Computed values

DFT-LDA predicts that CaAuSb [P6₃mc] has an incompressibility of 74 GPa.

GGA-PBEsol predicts that Mg₂ZrTi₃O₁₀ [Cm] (remark: doubtful) has an effective mass of electrons of 2.59 m₀.

MACE-MPA-0 (machine-learned potential) predicts that Cs4AuHCl2 [P2/m] (remark: without LO-TO splitting) has a maximum zone-center phonon frequency (no LO-TO splitting) of 459 cm^-1.

r²SCAN predicts that Cs2Ge2O3 [R-3m] has a mh* (harmonic average over directions) of 0.307 m₀.

r²SCAN predicts that Mg₂Sc₂N₂SO [I4/mmm] (remark: doubtful: two programs disagree under PBEsol) has a relative permittivity εr (electronic contribution, averaged over directions) of 6.970 and a long-wavelength refractive index n∞ averaged over polarisation directions of 2.640.

GGA-PBEsol predicts that Mg₂Cd₃Se₃Te₂ [R3m] (-1.2% uniaxial deformation along [0001]) (remark: without LO-TO splitting) has a maximum zone-center phonon frequency (no LO-TO splitting) of 311 cm^-1.

HISS predicts that Cs2KInBr4 [P2/m] (at 6 GPa) has a calculated Eg^dir of 3.406 eV.

HSE predicts that BePbZn₂S₄ [I-42m] has an a-axis length of 5.812 angstrom, a unit-cell parameter c of 9.957 angstrom, a ρ of 4.693 g/cc, a mean nearest-neighbour distance of 2.270 angstrom and an average nearest-neighbor distance around Zn (CN = 4) of 2.393 angstrom.

GGA-PBEsol predicts that Cd₄TeO₃ [P-43m] has a calculated E_gap of 0.00 eV.

DFT-LDA predicts that NiSbAs [Pmn2₁] has a V/N of 17.9 Å³ per atom.

HSE06+D3(BJ) predicts that α-HgS has a calculated Eg^dir of 2.141 eV. In the lab, it shows a band gap of 2.0 eV.

LAK predicts that L12 TaCo₃ has a calculated E_gap of 0.00 eV.

GGA-PBEsol gives L12 PtNi₃ [Pm-3m] a DOS within ~0.2 eV of EF of 1.606 states/eV per atom, an average Fermi velocity of 2.583 10⁵ m/s, a spin polarization near EF of -62.39 % and a maximum site-projected spin moment of 0.709 μ_B.

r²SCAN predicts that GdGa3O6 [R3] (+2.4% uniaxial strain along [0001], other dimensions held) (remark: without LO-TO splitting) has a maximum zone-center phonon frequency (no LO-TO splitting) of 671 cm^-1.

vdW-DF-cx gives rutile SnO₂ [P4₂/mnm] a V/N of 12.7 Å³ per atom. Experimentally, it has a volume of 11.92 Å³/atom (diffraction).

HSE gives Cd₂SeTe [P-4m2] a calculated Eg^dir of 1.324 eV.